Nb4O5 [P42/nmc], +1.2% biaxial strain in the (100) plane / DFT (PBEsol) / volume: 11.8 Å³/atom [experiment: unstrained Nb4O5 (P42/nmc): volume = 11.83 Å³/atom (diffraction)]
Ru4IrCo [P3m1, No. 156], -1.6% uniaxial strain along [11-20] / DFT (PBEsol) / magnetic moment: 0.20 μB/atom
W3Si2 [P4/mbm, No. 127], -2% biaxial strain in the (001) plane / DFT (r2SCAN) (remark: doubtful) / energy relative to the unstrained cell: 13.60 meV/atom
Ca2AuGe2 [C2/m, No. 12] / DFT (r2SCAN) / density: 6.187 g/cm³ / mean distance to the nearest neighbour: 2.772 Å / lattice constant a: 10.73 Å / lattice constant b: 4.462 Å / lattice constant c: 10.78 Å / β of the conventional cell: 118.5 °
Y3ScIn4O12 [Pm, No. 6] / DFT (PBEsol) / formation energy: -2.57 eV/atom
Pb3HgS4 [P-43m, No. 215] / hybrid DFT (HSE06) / volume: 33.3 Å³/atom
Ga3Al5N7As [R3m, No. 160] / DFT (r2SCAN) / volume: 11.9 Å³/atom
BaAgF6 [C2/m, No. 12] / PET-MAD-S 1.6 (machine-learned potential) / lowest optical phonon at the zone centre (negative if imaginary): -56.12 cm⁻¹
Sb2InSn [P4/mmm], -1% biaxial strain in the (001) plane / HISS / theoretical band gap: 0.00 eV
CsIF2 [R-3m] / DFT (r2SCAN) / electron effective mass: 0.91 m_e
Ca3YNP2 [Immm], +1.5% uniaxial strain along [001] / vdW-DF-cx / theoretical smallest direct gap: 0.790 eV
C12H16Cl2AuN4O8 [P-1, No. 2] / r2SCAN+D3(BJ) / density: 2.429 g/cm³ / mean distance to the nearest neighbour: 1.208 Å / lattice constant a: 7.573 Å / lattice constant b: 7.681 Å / lattice constant c: 8.062 Å / mean distance from the Au site to its 4 nearest neighbours: 2.183 Å